DFT results

KAlSiO4 (I-4)
functional: SCAN+rVV10
electron band mass: 0.51 m0

Au7Ge (Fm-3m)
functional: r2SCAN
mean density of states in a window of roughly ±0.2 eV centred on EF: 0.263 states/eV per atom

V₅Zn (Cmmm)
functional: HSE06
remark: doubtful: it includes the strain energy of another functional's geometry
E_form: 0.0 eV atom⁻¹

ordered In₀.₆Ga₀.₂Al₀.₂Sb (R3m)
functional: PBEsol
remark: without LO-TO splitting
highest-frequency Γ mode without LO–TO splitting: 308 cm-1

LaSi₃Zr (P6₃/mmc)
functional: LDA
volume: 20 A^3/atom

ordered Cd₀.₆Mg₀.₄S₀.₈Te₀.₂ (R3m)
functional: r2SCAN
lowest ω_opt(Γ) (< 0 if imaginary): 28.13 cm-1
κl,avg (300 K): 7.035 W/mK
phonon thermal conductivity perpendicular to the c-axis at 300 K: 8.643 W/mK
average κL at 300 K (isotopically pure): 7.263 W/mK

Lu₃P₂Se (Immm)
functional: WC
mean density of states in a window of roughly ±0.2 eV centred on EF: 0.234 states/eV per atom

rhombohedral Al₄C₃, -0.5% uniaxial strain along [1-100]
functional: r2SCAN
calculated lowest direct band-gap energy E_dir: 2.378 eV

GeSiC (Cm)
functional: HSE06
volume: 14 A^3/atom

GeMgN₂ (P3m1)
functional: r2SCAN
electron band mass: 0.16 m0

S₂Ti (P6₃mc)
functional: HSE06+D3(BJ)
calculated lowest direct band-gap energy E_dir: 1.052 eV

As₂Pd (C2/c)
functional: LAK
volume: 21 A^3/atom
experiment: As2Pd (Pa-3): volume = 17.87 Å³/atom (diffraction)

YRuCu (Imma), +1% biaxial strain in the (001) plane
functional: HSE06
volume: 17 A^3/atom

Al₃GaN₅Y (Imm2)
functional: SevenNet-l3i5 (machine-learned potential)
volume: 12 A^3/atom

dhcp Pd (P63/mmc), -0.8% uniaxial strain along [11-20]
functional: r2SCAN
remark: without LO-TO splitting
highest-frequency Γ mode without LO–TO splitting: 219 cm-1

K3Na6As2P (Immm)
functional: PBEsol
lowest ω_opt(Γ) (< 0 if imaginary): 48.41 cm-1

Li₂MnSe₄Sn (I4̄), -3% biaxial strain in the (001) plane
functional: PBEsol
Γ-point frequency of the computational cell's topmost phonon branch: 376.6 cm-1
maximum local spin moment: 4.117 Bohr magnetons
energy relative to the unstrained structure: 4.236 meV atom⁻¹
mean biaxial stress (tension positive): -0.953 GPa

AgCoInPd (Pmmm)
functional: LDA
remark: doubtful: it relaxed to a cell whose proportions differ from the given one's by over 8%
calculated bandgap energy: 0.0 eV

ordered Al₀.₂₅Ga₀.₇₅P₀.₅As₀.₅ (P3m1), at 4 GPa
functional: r2SCAN
calculated lowest direct band-gap energy E_dir: 1.439 eV

Mo₃Nb₂W₄ (P3̄m1)
functional: PBEsol
lowest ω_opt(Γ) (< 0 if imaginary): 119.2 cm-1
phonon contribution to the basal-plane electrical resistivity at 300 K: 5.079 μΩ cm
phonon contribution to the c-axis resistivity at 300 K: 5.006 μΩ cm
total EPC strength λ: 0.230
300 K electron mean free path: 19.14 nm

Ag₂GeMgS₄ (P4̄2m)
functional: r2SCAN
mass density: 4.102 g/cm^3
average nearest-neighbour interatomic distance: 2.343 Å
lattice parameter a: 5.499 Å
length of lattice vector c: 5.903 Å
average Ge-site bond length (4 nearest neighbors): 2.239 Å

Cd3Mg2SSe4 (R3m)
functional: HSE06
calculated bandgap energy: 2.0 eV

F₆RaRb (Pm3̄), -1% uniaxial strain along [001]
functional: r2SCAN
mean density of states in a window of roughly ±0.2 eV centred on EF: 1.342 states/eV per atom
energy relative to the unstrained structure: 0.102 meV atom⁻¹
longitudinal stress in uniaxial tension (+) or compression (−): -0.239 GPa

AsS₂ (C2/m), on the lattice of SbS2
functional: PBEsol+D3(BJ)
remark: without LO-TO splitting
highest-frequency Γ mode without LO–TO splitting: 465 cm-1

CuKS (P6̄m2)
functional: HSE06
calculated lowest direct band-gap energy E_dir: 1.695 eV

Al₃Ir₂NiTi₃ (P6̄2m), +4.5% biaxial strain in the (0001) plane, other dimensions held
functional: MACE-MPA-0 (machine-learned potential)
remark: without LO-TO splitting
highest-frequency Γ mode without LO–TO splitting: 255 cm-1

CdSe₂Te₄Zn₅ (P3m1)
functional: PBEsol
bulk modulus B0: 52 GPa

Ba₂O₆PbSn (C2/m), +1% uniaxial strain along [100]
functional: PBEsol
remark: without LO-TO splitting
highest-frequency Γ mode without LO–TO splitting: 655 cm-1

Nb₂Si₆W (C222)
functional: PBEsol
ΘD (elastic): 635.7 K

Cs₂LiSb (F4̄3m)
functional: r2SCAN+D3(BJ)
volume: 38 A^3/atom

delta′-NTi₂, +2% biaxial strain in the (001) plane
functional: PBEsol
volume: 13 A^3/atom
experiment: unstrained NTi2 (I41/amd): volume = 12.58 Å³/atom (diffraction)

K2NaAu3C6 (C2/m)
functional: PBEsol
longitudinal sound velocity vl (polycrystalline): 3.708 km s⁻¹
vt (polycrystal): 2.022 km s⁻¹
ΘD (elastic): 241.6 K